DFT results

Compound, Space group, Case, Method, Remark, Average volume per atom [Å^3/atom], expt.
NaCl-type KI, -, -, PET-OMAD-S (machine-learned potential), -, 43.0, volume 43.78 Å³/atom (diffraction)
rhombohedral LiYTe2, R-3m, -, LDA, -, 26.5, -
zinc-blende BP, F-43m, at a pressure of 3 GPa, PET-MAD-S 1.6 (machine-learned potential), -, 11.5, BP (F-43m) at ambient pressure: volume 11.77 Å³/atom (diffraction)
cubic BaF2, -, -, GGA-PBEsol, -, 19.2, volume 19.86 Å³/atom (diffraction)
half-Heusler LuPtSb, F-43m, -, PET-OMat-S (machine-learned potential), -, 23.2, -
hexagonal MgZnO2, P-6m2, uniaxially strained by +1% along [1-100], rigid-ion Morse (force field), -, 11.0, -
Au2Bi, Fd-3m, at 6 GPa, GGA-PBEsol, -, 20.0, Au2Bi (Fd-3m) at ambient pressure: volume 20.87 Å³/atom (diffraction)
cubic Sc3AgN, Pm-3m, -, GGA-PBEsol, -, 16.8, -
tetragonal ScAu2, I4/mmm, -, GGA-PBE, -, 18.6, -
D022 TiAl3, -, (001) in-plane biaxial strain of +1.5%, EAM (force field), doubtful: it relaxed to a cell whose proportions differ from the given one's by over 8%, 16.9, -
rhombohedral CaCd, R-3m, -, LDA, -, 25.3, -
NbTa2CN2, P-6m2, -, r²SCAN, -, 11.0, -